Calculated properties

We ran DFT-r2SCAN on TiTa2Se4 [C2/m] (remark: the magnetic order is undecided) and found that its largest atomic magnetic moment is 1.04 Bohr magnetons, its magnetisation μ_0M is 0.11 T, its abs((N_↑ − N_↓)/(N_↑ + N_↓)) at E_F is 36 % and its energy gain of the FM state over the most stable alternative spin configuration is 5 meV per magnetic atom.
When Li2Fe2W3O12 [Pbcn] is calculated with DFT-r2SCAN, the largest atomic magnetic moment is 3.37 Bohr magnetons, the magnetisation μ_0M is 0.00 T and the energy gain of the FM state over the most stable alternative spin configuration is -3 meV per magnetic atom.
When L21 VRu₂Ge is calculated with r²SCAN+rVV10 (remark: the magnetic order is undecided), the largest atomic magnetic moment is 1.03 Bohr magnetons, the magnetisation μ_0M is 0.22 T, the abs((N_↑ − N_↓)/(N_↑ + N_↓)) at E_F is 98 % and the energy gain of the FM state over the most stable alternative spin configuration is 3 meV per magnetic atom.
We ran DFT-r2SCAN on manganese iron germanide (Mn₄FeGe) [C2/m, No. 12] and found that its largest atomic magnetic moment is 3.45 Bohr magnetons, its magnetisation μ_0M is 0.00 T, its abs((N_↑ − N_↓)/(N_↑ + N_↓)) at E_F is 0.00 % and its energy gain of the FM state over the most stable alternative spin configuration is -149 meV per magnetic atom.
We ran r²SCAN+U on lithium manganese iodide (LiMnI₃) [R3̄, No. 148] and found that its largest atomic magnetic moment is 4.64 Bohr magnetons, its magnetisation μ_0M is 0.00 T and its energy gain of the FM state over the most stable alternative spin configuration is -1 meV per magnetic atom.
When gadolinium bismuth bromide (GdBiBr₆) [C2, No. 5] is calculated with r²SCAN+rVV10 (remark: the magnetic order is undecided), the largest atomic magnetic moment is 6.97 Bohr magnetons, the magnetisation μ_0M is 0.29 T and the energy gain of the FM state over the most stable alternative spin configuration is 0.0 meV per magnetic atom.
We ran DFT-r2SCAN on Ni [Fm-3m] and found that its largest atomic magnetic moment is 0.81 Bohr magnetons, its magnetisation μ_0M is 0.82 T, its abs((N_↑ − N_↓)/(N_↑ + N_↓)) at E_F is 76 % and its energy gain of the FM state over the most stable alternative spin configuration is 92 meV per magnetic atom. Measurements on Ni (Fm-3m) find an ordered moment of 0.62 μB (for Ni, neutron scattering) and a saturation magnetisation of 0.64 T.
When Ba3Np2O7 [I4/mmm] is calculated with DFT-r2SCAN (remark: the magnetic order is undecided), the largest atomic magnetic moment is 2.57 Bohr magnetons and the magnetisation μ_0M is 0.00 T.
When copper chromium hafnium selenide (CuCrHfSe₄) [Imma, No. 74] is calculated with DFT-r2SCAN, the largest atomic magnetic moment is 2.95 Bohr magnetons, the magnetisation μ_0M is 0.00 T and the energy gain of the FM state over the most stable alternative spin configuration is -10 meV per magnetic atom.
When intermetallic Sc₄Bi₃ [I4̄3d, No. 220] is calculated with r²SCAN+rVV10, the largest atomic magnetic moment is 0.52 Bohr magnetons, the magnetisation μ_0M is 0.20 T, the abs((N_↑ − N_↓)/(N_↑ + N_↓)) at E_F is 98 % and the energy gain of the FM state over the most stable alternative spin configuration is 47 meV per magnetic atom.
We ran DFT-r2SCAN on intermetallic Co₁₅Ga₁₆ [Fm3̄m, No. 225] and found that its largest atomic magnetic moment is 0.98 Bohr magnetons, its magnetisation μ_0M is 0.02 T and its abs((N_↑ − N_↓)/(N_↑ + N_↓)) at E_F is 22 %.
When inverse trirutile Mn₂TeO₆ [P4₂/mnm, No. 136] is calculated with r²SCAN+U, the largest atomic magnetic moment is 3.42 Bohr magnetons, the magnetisation μ_0M is 0.00 T and the energy gain of the FM state over the most stable alternative spin configuration is -24 meV per magnetic atom.
We ran DFT-r2SCAN on RhBe16Sn15As32 [P2] and found that its largest atomic magnetic moment is 0.25 Bohr magnetons, its magnetisation μ_0M is 0.00 T and its energy gain of the FM state over the most stable alternative spin configuration is -20 meV per magnetic atom.
When intermetallic Fe₅Ni₃ [Cmmm, No. 65] is calculated with DFT-r2SCAN, the largest atomic magnetic moment is 2.95 Bohr magnetons, the magnetisation μ_0M is 2.09 T and the energy gain of the FM state over the most stable alternative spin configuration is 92 meV per magnetic atom. As measured, Fe0.625Ni0.375 (alloy) has a saturation moment per atom of 1.914 μB (2 K, mean moment, mainly fcc).
We ran DFT-r2SCAN on manganese zinc nitride (Mn₂ZnN) [Cmcm, No. 63] and found that its largest atomic magnetic moment is 3.17 Bohr magnetons, its magnetisation μ_0M is 0.00 T, its abs((N_↑ − N_↓)/(N_↑ + N_↓)) at E_F is 0.00 % and its energy gain of the FM state over the most stable alternative spin configuration is -220 meV per magnetic atom.
We ran DFT-r2SCAN on manganese gallium carbide (Mn₃GaC) [Pm3̄m, No. 221] and found that its largest atomic magnetic moment is 3.09 Bohr magnetons, its magnetisation μ_0M is 0.00 T, its abs((N_↑ − N_↓)/(N_↑ + N_↓)) at E_F is 0.00 % and its energy gain of the FM state over the most stable alternative spin configuration is -16 meV per magnetic atom. In the lab, Mn3GaC (Pm-3m) shows an ordered moment of 1.8 μB (cubic, for Mn, 4.2 K) and a saturation moment per atom of 0.852 μB (cubic perovskite, ferromagnetic cubic phase).
When scandium carbide (Sc₈C₅) [R3̄m, No. 166] is calculated with r²SCAN+rVV10 (remark: the magnetic order is undecided), the largest atomic magnetic moment is 0.10 Bohr magnetons, the magnetisation μ_0M is 0.11 T and the abs((N_↑ − N_↓)/(N_↑ + N_↓)) at E_F is 94 %.
When intermetallic MgNbFe₄ [F4̄3m, No. 216] is calculated with DFT-r2SCAN, the largest atomic magnetic moment is 2.36 Bohr magnetons, the magnetisation μ_0M is 1.03 T and the abs((N_↑ − N_↓)/(N_↑ + N_↓)) at E_F is 41 %.
We ran DFT-r2SCAN on intermetallic CrCo₄ [I4/m, No. 87] and found that its largest atomic magnetic moment is 2.42 Bohr magnetons, its magnetisation μ_0M is 0.92 T and its abs((N_↑ − N_↓)/(N_↑ + N_↓)) at E_F is 60 %. In the lab, CrCo4 (phase not stated) shows a saturation magnetisation of 0.5 T (film, approximate value).
We ran DFT-r2SCAN on LiNb8O14 [Pbam] (remark: the magnetic order is undecided) and found that its largest atomic magnetic moment is 0.07 Bohr magnetons, its magnetisation μ_0M is 0.04 T, its abs((N_↑ − N_↓)/(N_↑ + N_↓)) at E_F is 79 % and its energy gain of the FM state over the most stable alternative spin configuration is 4 meV per magnetic atom.
We ran r²SCAN+rVV10 on MnSI [Pmmn, No. 59] and found that its largest atomic magnetic moment is 3.85 Bohr magnetons, its magnetisation μ_0M is 0.59 T, its abs((N_↑ − N_↓)/(N_↑ + N_↓)) at E_F is 100 % and its energy gain of the FM state over the most stable alternative spin configuration is 12 meV per magnetic atom.
We ran DFT-r2SCAN on Sn₃MnCu₈Se₄S₈ [Cm, No. 8] (remark: the magnetic order is undecided) and found that its largest atomic magnetic moment is 3.95 Bohr magnetons, its magnetisation μ_0M is 0.08 T and its abs((N_↑ − N_↓)/(N_↑ + N_↓)) at E_F is 15 %.
When intermetallic Fe₇Al₃ [R3̄m, No. 166] is calculated with DFT-r2SCAN, the largest atomic magnetic moment is 2.69 Bohr magnetons, the magnetisation μ_0M is 1.63 T, the abs((N_↑ − N_↓)/(N_↑ + N_↓)) at E_F is 65 % and the energy gain of the FM state over the most stable alternative spin configuration is 24 meV per magnetic atom.
When 9R-RuBaO₃ is calculated with DFT-r2SCAN (remark: the magnetic order is undecided), the largest atomic magnetic moment is 0.87 Bohr magnetons, the magnetisation μ_0M is 0.11 T and the abs((N_↑ − N_↓)/(N_↑ + N_↓)) at E_F is 93 %. When RuBaO3 (3C cubic perovskite, Pm-3m) is measured, the saturation moment per atom is 0.16 μB.